According to DFT (r2SCAN), Na2Pd2Sb [C2/c] has a phonon-limited resistivity along the most conductive direction at 300 K of 17.37 μΩ-cm.
According to hybrid DFT (HSE06), PbCd6O8 [Fm-3m] has a calculated bandgap of 1.3 eV.
According to the Bethe-Salpeter equation for an X-ray absorption spectrum (on r2SCAN's bands), CdSnP2 chalcopyrite has a BSE-calculated cross-section σ at the first peak of the phosphorus K-edge NEXAFS spectrum of 0.24 Mb.
According to AMSET without the carriers' screening of phonons (r2SCAN's bands fitted to HSE06's, with spin-orbit coupling), Be5Te3Se2 [I-4m2] has a Fröhlich scattering fraction for holes in the impurity-free crystal at 600 K of 87 %, an AMSET peak σS² along the most favorable axis divided by σS² along the least favorable axis at equal p-type doping and 600 K of 17.7, a doping-optimised p-type AMSET power factor along the most favourable axis at 600 K of 17.9 μW/(cm K²), a hole conductivity σ_p from AMSET (10¹⁹ holes/cm³, 600 K) of 53 S/cm and a μ_p from AMSET at 600 K and 10¹⁹ holes/cm³ of 33 cm²/Vs.
According to DFT (r2SCAN), the (001) surface of BaPd2Sn [Pmmn] has a WF of 1.8 eV.
At the DFT (r2SCAN) level, LuBiO3 [R3c] shows a lattice contribution to the thermal conductivity along a at 300 K (Boltzmann transport, r2SCAN functional) of 3.51 W/m-K, a lattice thermal conductivity along the b axis at 300 K (BTE, r2SCAN) of 3.51 W/m-K, a phonon thermal conductivity along the c axis at 300 K from r2SCAN Boltzmann transport calculations of 3.58 W/m-K, a mean free path above which phonons carry half of the heat at 300 K (Boltzmann transport, r²SCAN) of 35.4 nm, an isotopically pure average lattice thermal conductivity at 300 K (r2SCAN, BTE) of 3.53 W/m-K and a Γ_4ph/Γ_total of heat-carrying phonons at 300 K (r2SCAN, BTE) of 12.1 %.
At the r2SCAN+rVV10 level, Mg5Te4S [I-4m2] shows a maximum acousto-optical figure of merit n⁶p²/(ρv³) for longitudinal sound waves of 2.01 10⁻¹⁵ s³/kg, a max. Brillouin FOM (n⁷p²/ρv) of 58.8 10⁻⁹ m² s/kg, a pressure derivative of the average refractive index (dn/dP) of 4.18 10⁻³ per GPa and a largest stress-optical coefficient of 17.9 per TPa.
According to DFT (r2SCAN), Cd4ZnTe5 [R3m] has a total magnetic moment per atom of 0.0 Bohr magnetons per atom.
At the r2SCAN+U+rVV10 level, Gd2W4O15 [P-1] shows a lowest optical phonon frequency of 56 cm-1.
According to spin-polarised G₀W₀@r2SCAN, inverse spinel NiFe2O4 [Imma] (start: r²SCAN) has a lowest empty d level relative to the conduction band minimum (G0W0 on top of r²SCAN) of 0.00 eV.
According to DFT (PBEsol), Ta5V [Cmmm] has an atomic volume of 17 Å³ per atom.
At the AMSET without the carriers' screening of phonons (r2SCAN's bands fitted to HSE06's, with spin-orbit coupling) level, Cu2AlBSe4 [I-4] shows a Fröhlich scattering fraction for holes in the impurity-free crystal at 600 K of 96 %, an AMSET peak σS² along the most favorable axis divided by σS² along the least favorable axis at equal p-type doping and 600 K of 1.2, a doping-optimised p-type AMSET power factor along the most favourable axis at 600 K of 19.9 μW/(cm K²), a hole conductivity σ_p from AMSET (10¹⁹ holes/cm³, 600 K) of 34 S/cm and a μ_p from AMSET at 600 K and 10¹⁹ holes/cm³ of 21 cm²/Vs.
At the hybrid DFT (HSE06) level, Cs3NbO4 [Imm2] shows a calculated minimum direct band gap of 4.76 eV, a calculated band gap in the presence of spin-orbit coupling of 4.75 eV, a volumetric mass density of 4.27 g/cm³ and an energy relative to the most stable decomposition products of 22 meV/atom.
At the Boltzmann equation in r2SCAN, with Cu's mass set to 6.9 level, CuTaO3 [R-3c] (temperature: 300, mass of: Cu, mass: 6.9) shows a wave-like tunneling fraction of the lattice thermal conductivity at 300 K from the Boltzmann transport equation in r2SCAN with the mass of one element altered of 9.02 %, a four-phonon contribution to the total scattering rate of heat-carrying phonons at 300 K with one element's mass modified (BTE, r2SCAN) of 19.6 %, a phonon mean free path at 50% cumulative lattice thermal conductivity at 300 K (BTE, r2SCAN, one element's mass changed) of 10.7 nm, a κ_L along a at 300 K (BTE, r2SCAN, one element's mass modified) of 6.44 W/m-K, a b-direction κ_ph at 300 K from the Peierls–Boltzmann equation at the r²SCAN level, with one element assigned a different atomic mass of 6.44 W/m-K and a c-axis lattice thermal conductivity at 300 K from the Boltzmann transport equation in r2SCAN with the atomic mass of one element altered of 7.33 W/m-K.
According to DD-RSH-CAM with spin-orbit coupling, Al2GeSe [I-42d] has a calculated bandgap of 1.9 eV.
At the DFT (r2SCAN) level, Ba2Sc2(B2O5)(BO3)2 [C2/c] shows an atomic volume of 12 Å³ per atom. Experiment gives it a volume of 12.30 Å³/atom (diffraction).
According to DFT (r2SCAN), MnAs2O6 [P-31m] has a maximum magnetic moment on an individual atom of 4.30 μ_B, a magnetisation μ_0M of 0.00 T and a FM stabilisation energy against the most favourable competing order of -8 meV per magnetic atom.
At the DFT (r2SCAN) level, YCoSn [Pnma] (no spin) shows an atomic volume of 20 Å³ per atom.
According to DFT (r2SCAN), K3HgO [P21/m] has a compression modulus of 15 GPa.
At the hybrid DFT (HSE06) level, defect chalcopyrite CdGa2S4 shows a calculated minimum direct band gap of 3.27 eV, a volumetric mass density of 3.90 g/cm³ and an energy relative to the most stable decomposition products of -30 meV/atom. As measured, CdGa2S4 (I-4) has a smallest direct gap of 3.25 eV (thiogallate, 300 K, forbidden transition, optical) and a density of 4.032 g/cm³ (tetragonal chalcopyrite type, calculated from lattice parameters).
At the r2SCAN+rVV10 level, Bi2CdO2Se2 [P42/nmc] shows a ΔE_f of -1.0 eV/atom.
At the r2SCAN+rVV10 level, Cu2BeGeTe4 [I-4] shows a lattice contribution to the thermal conductivity along a at 300 K (Boltzmann transport, r2SCAN functional) of 12.92 W/m-K, a lattice thermal conductivity along the b axis at 300 K (BTE, r2SCAN) of 12.92 W/m-K, a phonon thermal conductivity along the c axis at 300 K from r2SCAN Boltzmann transport calculations of 11.86 W/m-K, a mean free path above which phonons carry half of the heat at 300 K (Boltzmann transport, r²SCAN) of 169.0 nm, an isotopically pure average lattice thermal conductivity at 300 K (r2SCAN, BTE) of 12.96 W/m-K and a Γ_4ph/Γ_total of heat-carrying phonons at 300 K (r2SCAN, BTE) of 13.7 %.
According to r2SCAN+U, cubic SrVO3 [Pm-3m] has a ΔE_f of -2.9 eV/atom.
At the DFT (r2SCAN) level, Cu7Zn9 [Pm-3m] shows a minimum plasma energy over polarizations of 9.28 eV, a plasma frequency anisotropy ω_p,mid/ω_p,max along the principal axes of 1, a solar absorptance α_s (flat surface) of 19 %, a visible light transmittance of a film 10 nm thick of 57 %, a plasmonic figure of merit −ε′/ε″ at 633 nm of 8.00 and a spectral reflectance at 633 nm of 93 %.